Simulation summary

CuS2 (space group #62) | r2SCAN+rVV10 | total magnetic moment per atom 0.00 μB per atom
ZrBe4C3 (space group R-3m), (10-14) surface | r2SCAN meta-GGA | E_vac − E_F 3.62 eV
Ba2InScSe5 (space group #36) | r2SCAN meta-GGA | density 5.21 g cm⁻³ | atomization energy per atom 4.42 eV/atom
CoN4VY2 (space group #11) | r2SCAN meta-GGA | ΔE_f -1.17 eV/atom
SiTa3 (space group #82) | r2SCAN meta-GGA | B_0 220 GPa
Sr2PbHf6O16 (space group R-3) | HSE06 hybrid DFT | calculated E_g 4.71 eV
Al3B8 (space group #69) | r2SCAN meta-GGA | total magnetic moment per atom 0.00 μB per atom
CuF2Hf (space group #82) | r2SCAN meta-GGA (remark: the magnetic order is undecided) | total magnetic moment per atom 0.05 μB per atom
Ga2GeMgO6 (space group #14) | r2SCAN meta-GGA | average volume per atom 11.1 Å³/atom
Al3B (space group #63) | r2SCAN meta-GGA | density 2.81 g cm⁻³ | energy above the lowest-energy combination of other phases 158 meV per atom | atomization energy per atom 4.11 eV/atom | total DOS at the Fermi energy 0.34 per eV per atom
Bi12FeRh3 (space group #148) | DFT-LDA | calculated E_g 0.00 eV
Co2O5Sr2 (space group #62) | r2SCAN+U | maximum local magnetic moment 2.83 μ_B | volume magnetization μ_0M 0.00 T; vs measured: SrCoO2.5 (Ima2): ordered moment 3.12 μB (for Co, give or take 0.13, the larger of two, on the octahedral site, at 10 K, by neutron diffraction, on a powder)